Simulation summary

compound & symmetry & case & method & remark & result & measured \\
\hline
InAl3P2Sb2 & Cm & +2% biaxial strain in the (001) plane & SevenNet-0 (machine-learned potential) & - & lowest ω_opt(Γ) (< 0 if imaginary) 60.25 cm⁻¹ & - \\
HfZrVN3 & P-6m2 & - & HISS & - & N(E) within ~0.4 eV of EF 0.363 states/eV per atom & - \\
Sr2Ga2Si2PN5 & No. 1 & - & PBEsol & without LO-TO splitting & highest Γ-point phonon frequency 913 cm⁻¹ & - \\
YRhC2 & No. 38 & -2% uniaxial strain along [010] & r2SCAN & - & calculated bandgap 0.00 eV & - \\
TiAuIn & No. 216 & - & PBEsol & - & V/N 20.3 Å3/atom & - \\
ZnLa3O & Pm-3m & on the lattice of MgLa3O & HSE12s & - & calculated bandgap 0.00 eV & - \\
Mg2SnSiN4 & I-42m & -1.5% uniaxial strain along [100] & HSE06 & - & calculated direct band gap 3.212 eV & - \\
Ba2BeN2 & No. 139 & -0.75% uniaxial strain along [100] & r2SCAN & doubtful & mean clamped-ion dielectric constant 5.757; polarization-averaged long-wavelength refractive index 2.399 & - \\
BaScGeF & No. 129 & -1% biaxial strain in the (110) plane & HSE06 & - & calculated direct band gap 1.430 eV & - \\
ordered ZrIn0.5Al0.5 & No. 123 & +1% biaxial strain in the (100) plane & PBEsol & - & N(E) within ~0.2 eV of EF 0.693 states/eV per atom; mean Fermi velocity ⟨vF⟩ 4.021 10⁵ m/s; total energy per atom referenced to zero strain 2.410 meV atom⁻¹; half-trace of the in-plane stress tensor (compression negative) 1.957 GPa & - \\
In6WO12 & No. 148 & +3% biaxial strain in the (0001) plane & r2SCAN+D3(BJ)-ATM & - & static dielectric constant 59.5 & - \\
NaFeI4 & No. 82 & - & PBEsol & not the ground state; without LO-TO splitting & highest Γ-point phonon frequency 239 cm⁻¹ & - \\
TaNi2Ga & Fm-3m & - & N12 & - & lowest ω_opt(Γ) (< 0 if imaginary) 152.5 cm⁻¹ & - \\
Hf3Mo & No. 71 & - & LDA (VWN) & - & N(E) within ~0.2 eV of EF 0.942 states/eV per atom; mean Fermi velocity ⟨vF⟩ 3.648 10⁵ m/s & - \\
ordered KAl0.5Ga0.5S2 & No. 5 & - & HSE06 & - & calculated bandgap 4.37 eV & - \\
rubidium tantalate & No. 65 & - & r2SCAN & - & V/N 14.0 Å3/atom & RbTaO3 (C2/m): volume = 16.53 Å³/atom (diffraction) \\
alpha-VIr & No. 65 & +1.2% uniaxial strain along [010] & SG4 & - & V/N 13.4 Å3/atom & unstrained VIr (Cmmm): volume = 13.67 Å³/atom (diffraction) \\
ordered ZrS1.5Se0.5 & No. 12 & - & HSE06+D3(BJ) & - & V/N 22.6 Å3/atom & - \\
ordered In0.5Ga0.25Al0.25Sb & No. 6 & - & PBEsol & - & V/N 31.7 Å3/atom & - \\
PdNiIn & P4/nmm & - & SevenNet-l3i5 (machine-learned potential) & doubtful: the cell is unstable against strain in DFT & elastic tensor component C11 126.7 GPa; elastic tensor component C12 104.5 GPa; elastic tensor component C13 79.56 GPa; elastic tensor component C33 133.6 GPa; elastic tensor component C44 -51.91 GPa & - \\
MoNb2TaC4 & No. 25 & - & r2SCAN & - & V/N 11.0 Å3/atom & - \\
Li6PO5Br & No. 216 & - & PBEsol & without LO-TO splitting & highest Γ-point phonon frequency 1004 cm⁻¹ & - \\
Ti3Cu4Ga2 & No. 189 & - & vdW-DF3-opt1 & - & V/N 13.9 Å3/atom & - \\
Sc3GaPb & Pm-3m & - & PET-OMAD-S (machine-learned potential) & - & polycrystalline longitudinal sound velocity 4.461 km s⁻¹; vt (polycrystal) 2.702 km s⁻¹; θD from elastic constants 304.1 K & - \\
TiNbV4 & No. 216 & on the lattice of TiNbCr4 & SevenNet-0 (machine-learned potential) & - & lowest ω_opt(Γ) (< 0 if imaginary) 133.8 cm⁻¹ & - \\
Sc3AsS2Se4 & No. 8 & +0.75% uniaxial strain along [010] & MACE-MPA-0+D3(BJ) (machine-learned potential) & - & total energy per atom referenced to zero strain 0.360 meV atom⁻¹; stress along the uniaxial loading direction (positive for tension) 0.702 GPa & - \\
hexagonal lithium phosphide & - & - & PET-OMat-S (machine-learned potential) & - & V/N 14.6 Å3/atom & volume = 14.63 Å³/atom (167 K, diffraction) \\
Ba2InSn3 & No. 8 & - & HSEsol & - & calculated bandgap 0.00 eV & - \\
ordered BaGa0.5Al3.5 & No. 115 & - & LDA & - & formation energy from the elements -0.31 eV atom⁻¹ & - \\
WAg2Cu & No. 139 & - & r2SCAN & - & V/N 15.3 Å3/atom & - \\
monoclinic Ba2BiTaO6 & - & +1% biaxial strain in the (100) plane & PBEsol & without LO-TO splitting & highest Γ-point phonon frequency 747 cm⁻¹ & - \\
ScAuAg & I4mm & - & r2SCAN & - & in-plane ρ0 × λ (⊥ c) 16.00 10⁻¹⁶ Ω m²; (ρλ)_c 17.91 10⁻¹⁶ Ω m² & - \\